Computed values

Task: estimate the DFT-PBEsol result for Ag<sub>3</sub>Na<sub>3</sub>K<sub>2</sub>Se<sub>4</sub> (space group #8).
Answer: computed band gap E<sub>g</sub> 0.87 eV

Measurements on PdBi2 (C2/m) find a band gap of 0 eV (a metal, no gap).
Q: What does DFT-PBE give for monoclinic PdBi<sub>2</sub> (initialized in the P-1 phase)?
A: The computed band gap E<sub>g</sub> is 0.00 eV.

Task: estimate the GW (G0W0 from PBEsol) result for AlInO<sub>3</sub> (space group #194) (under 3 GPa).
Answer: computed band gap E<sub>g</sub> 4.24 eV

In the lab, unstrained VO2 (monoclinic M1, P21/c) shows a band gap of 0.7 eV (approximate, insulating phase below 68 C).
Task: estimate the DFT-r2SCAN result for VO<sub>2</sub> (space group #58) (fixed MnO<sub>2</sub> cell).
Answer: computed band gap E<sub>g</sub> 0.00 eV

Task: estimate the DFT-PBEsol result for Co<sub>4</sub>MgO<sub>5</sub> (space group #82).
Answer: computed band gap E<sub>g</sub> 0.00 eV

Task: estimate the PW91+U result for SnSiO4 (space group Cmmm).
Answer: computed band gap E<sub>g</sub> 1.83 eV

Q: What does PBE0@PBE give for Cd<sub>3</sub>SeTe<sub>2</sub> (space group #8) (uniaxial [001] strain of +1%)?
A: The computed band gap E<sub>g</sub> is 1.94 eV.

Task: estimate the DFT-PBEsol result for SnHfO<sub>4</sub> (space group #30).
Answer: computed band gap E<sub>g</sub> 2.99 eV